DFT results

Formula	Space group	System	Functional	Result	experimental value
BaCaSb4O12	P-31m	-1.6% biaxial strain in the (0001) plane	PBEsol	a-axis lattice constant 5.220 Å; unit-cell parameter c 10.99 Å; density 5.486 g/cc; average nearest-neighbour interatomic distance 2.054 Å; d_min(Sb–first shell) 1.990 Å; maximum distance from Sb to its first-shell neighbors 2.002 Å	-
alpha-nickel(II) sulfide	P63/mmc, no. 194	-	PBE	a-axis lattice constant 3.451 Å; unit-cell parameter c 5.190 Å; density 5.631 g/cc; average nearest-neighbour interatomic distance 2.378 Å	a = 3.42, c = 5.3 Å (β, B8), density = 5.5 g/cm³ (NiAs type)
PbFe2Er5	I4/mcm, no. 140	-	PBE	a-axis lattice constant 7.262 Å; unit-cell parameter c 15.06 Å	-
Ni2CoSi6	Immm, no. 71	under uniaxial strain of -2% in the [010] direction	r²SCAN	a-axis lattice constant 3.808 Å; b 5.227 Å; unit-cell parameter c 11.43 Å; density 5.035 g/cc; average nearest-neighbour interatomic distance 2.298 Å; d_min(Co–first shell) 2.289 Å	-
GaAgSeS	I212121, no. 24	biaxially strained by -2% in the (001) plane	r²SCAN	a-axis lattice constant 5.643 Å; b 5.862 Å; unit-cell parameter c 11.02 Å; density 5.258 g/cc; average nearest-neighbour interatomic distance 2.379 Å; d_min(S–first shell) 2.297 Å	-
SnHg5Eu2Ba3	P-6m2, no. 187	-	PBE+U	a-axis lattice constant 6.154 Å; unit-cell parameter c 11.64 Å	-
2H-aluminum phosphide	-	P = 4 GPa	PBEsol	a-axis lattice constant 3.807 Å; unit-cell parameter c 6.252 Å; density 2.452 g/cc; average nearest-neighbour interatomic distance 2.334 Å; d_min(Al–first shell) 2.334 Å; maximum distance from Al to its first-shell neighbors 2.343 Å	AlP (F-43m) at ambient pressure: density = 2.42 g/cm³
ordered TiSi0.5Ge0.5	C2/m, no. 12	biaxially strained by +1.2% in the (001) plane	PBE	a-axis lattice constant 4.492 Å; b 3.723 Å; unit-cell parameter c 7.524 Å; density 5.214 g/cc; average nearest-neighbour interatomic distance 2.620 Å; d_min(Ti–first shell) 2.593 Å	-
ordered InP0.5As0.5	I-42d, no. 122	-	PBEsol	a-axis lattice constant 5.977 Å; unit-cell parameter c 11.94 Å; density 5.223 g/cc; average nearest-neighbour interatomic distance 2.569 Å	-
NiTlAsO4	C2/c, no. 15	-	PBE+U	a-axis lattice constant 6.479 Å; b 7.705 Å; unit-cell parameter c 18.54 Å; angle β between the conventional lattice vectors a and c 95.30 degrees	-
tetragonal barium titanate	P4mm, no. 99	-	PBEsol	a-axis lattice constant 3.959 Å; unit-cell parameter c 4.036 Å; density 6.120 g/cc; average nearest-neighbour interatomic distance 2.089 Å; maximum distance from O to its first-shell neighbors 1.984 Å	a = 4.01 Å, density = 6 g/cm³ (300 K)
CaCo2O4	Pnma	-	r²SCAN	a-axis lattice constant 8.780 Å; b 2.905 Å; unit-cell parameter c 10.26 Å; density 5.630 g/cc; average nearest-neighbour interatomic distance 1.971 Å; shortest distance between cobalt and a neighbouring atom 1.896 Å	a = 8.789, b = 2.901, c = 10.282 Å (powder X-ray diffraction, on the paper's own axes)